Computed values

crystal & symmetry & case & theory & remark & result & experiment \\
\hline
ordered PbTe$_{0.1}$S$_{0.1}$Se$_{0.8}$ & #2 & - & HSE06 hybrid DFT & - & calculated energy gap 0.83 eV & - \\
ordered GaP$_{0.875}$As$_{0.125}$ & R3 & - & HSE12s & - & calculated max. energy gap near E$_F$ 0.720 eV; calculated E$_{LUMO}$ − E$_{HOMO}$ 0.720 eV & - \\
CoPt$_2$Cu$_2$(10$\bar{1}$1) surface & R$\bar{3}$m & film 4.6 angstroms in thickness & r2SCAN meta-GGA & - & total magnetic moment per atom 0.57 μB per atom & - \\
Sc$_4$IrPt$_2$Zn & R$\bar{3}$m & neutral zinc vacancy defect, 32-site supercell & vdW-DF3-opt2 & - & D(E) averaged from about 0.4 eV below to about 0.4 eV above E$_F$ 0.601 states/eV per atom & - \\
BaPdZnAl & R3m & (11-20) surface, 8.7 Å film & DFT (PBEsol) & - & work function φ 2.90 eV & - \\
delta-Al$_3$Ni$_2$ & P$\bar{3}$m1 & magnesium substituting for nickel, on 1 of 12 sublattice sites & r2SCAN meta-GGA & - & D(E) averaged from about 0.4 eV below to about 0.4 eV above E$_F$ 0.251 states/eV per atom & - \\
PrTeCl & P4/nmm & selenium substituting for chlorine, with 25% selenium & HSE06 hybrid DFT & doubtful & maximum site-projected spin moment 1.914 Bohr magnetons & - \\
M-YTaO4 & C2/c & - & DD-RSH-CAM & - & calculated max. energy gap near E$_F$ 7.104 eV; calculated E$_{LUMO}$ − E$_{HOMO}$ 7.104 eV & band gap 5.0 eV (transmittance) \\
Pt2NiCu5 & P-4m2 & - & PET-OMat-S (machine-learned potential) & - & VRH shear modulus G 63.26 GPa; Hill Young's modulus E$_H$ 169.6 GPa; single-crystal elastic constant C11 223.1 GPa; single-crystal elastic constant C12 155.4 GPa; single-crystal elastic constant C13 153.0 GPa; single-crystal elastic constant C33 226.0 GPa & - \\
Cd$_3$Hg$_2$STe$_4$(11$\bar{2}$0) surface & R3m & film 9.0 angstroms in thickness & DFT (PBEsol) & - & surface energy 0.20 J m⁻² & - \\
ZnIn$_5$Te$_8$ & C2 & neutral tellurium vacancy defect (site 2 of 4), pure-element reservoirs, 28-atom supercell & HSE06 hybrid DFT & doubtful: it includes the strain energy of another functional's geometry & E$_{form}$ 0.32 eV & - \\
ordered Si$_{0.5}$Sn$_{0.5}$ & P$\bar{3}$m1 & - & HSE06 hybrid DFT & - & ΔE$_f$ 0.14 eV atom⁻¹ & - \\